Calculated properties

When Na3Ag2AuF6 (space group No. 12) is calculated with HISS+SOC, the volume is 16 Å³ per atom.
When Ca2Pd3Sb (space group No. 166) is calculated with r²SCAN, the volume is 20 Å³ per atom.
We ran N12 on Nb2W3Ta4 (space group No. 164) and found that its volume is 17 Å³ per atom.
When RuCuAl2 (space group No. 8) is calculated with GGA-PBEsol, the volume is 13 Å³ per atom.
We ran MACE-MPA-0 (machine-learned potential) on EuVNiAs2 (space group No. 119) (remark: doubtful: it relaxed to a cell whose proportions differ from the given one's by over 8%) and found that its volume is 19 Å³ per atom.
When TaNbMo8 (space group P-1) is calculated with r²SCAN, the volume is 16 Å³ per atom.
In the lab, Sr2MgB2O6 (C2/m) shows a volume of 11.35 Å³/atom (113 K, diffraction). When Sr2MgB2O6 (space group No. 12) is calculated with r2SCAN+D3(BJ)-ATM, the volume is 11 Å³ per atom.
When In4Se3S (space group No. 160) is calculated with r2SCAN+D3(BJ)-ATM, the volume is 29 Å³ per atom.
When NaSrZnAs (space group No. 44) is calculated with r²SCAN, the volume is 25 Å³ per atom.
We ran r²SCAN on HgCdSTe (space group R3m) and found that its volume is 30 Å³ per atom.
We ran HSE on RaMgBiH (space group No. 156) and found that its volume is 28 Å³ per atom.
We ran r²SCAN on Be2Cd2ZnHgS6 (space group No. 8) and found that its volume is 21 Å³ per atom.
When Sr2H3Br (space group No. 164) is calculated with PET-OMat-S (machine-learned potential), the volume is 18 Å³ per atom.
We ran PET-MAD-S 1.6 (machine-learned potential) on ScZrN (space group No. 187) (ε_biax = -1.5% in the (11-20) plane) and found that its volume is 15 Å³ per atom.
When RbAu3Si (space group No. 160) (ε_biax = +0.5% in the (11-20) plane) is calculated with optB88-vdW, the volume is 24 Å³ per atom.
When LiNbO3 (R3c) is measured, the volume is 10.62 Å³/atom (293 K, diffraction). When ferroelectric LiNbO3 (space group R3c) is calculated with WC, the volume is 11 Å³ per atom.
We ran SevenNet-l3i5 (machine-learned potential) on Zr3AuZn2 (space group No. 123) and found that its volume is 19 Å³ per atom.
When ScAgCuGa (space group No. 216) is calculated with r2SCAN+rVV10, the volume is 16 Å³ per atom.
When yavapaiite-type BaHfP2O8 (uniaxial strain ε = -0.75% along [001]) is calculated with r²SCAN, the volume is 15 Å³ per atom.
When Ba2AsTaO6 (space group No. 225) is calculated with OFR2, the volume is 14 Å³ per atom.
When La2In2TeSe3 (space group No. 6) is calculated with optPBE-vdW, the volume is 29 Å³ per atom.
When Mg4IrCu (space group No. 97) is calculated with rev-vdW-DF2, the volume is 18 Å³ per atom.
When Sc2GeTe (space group No. 166) is calculated with PET-MAD-S 1.6 (machine-learned potential), the volume is 23 Å³ per atom.
We ran GGA-PBEsol on Pt3Pd5 (space group R-3m) and found that its volume is 15 Å³ per atom.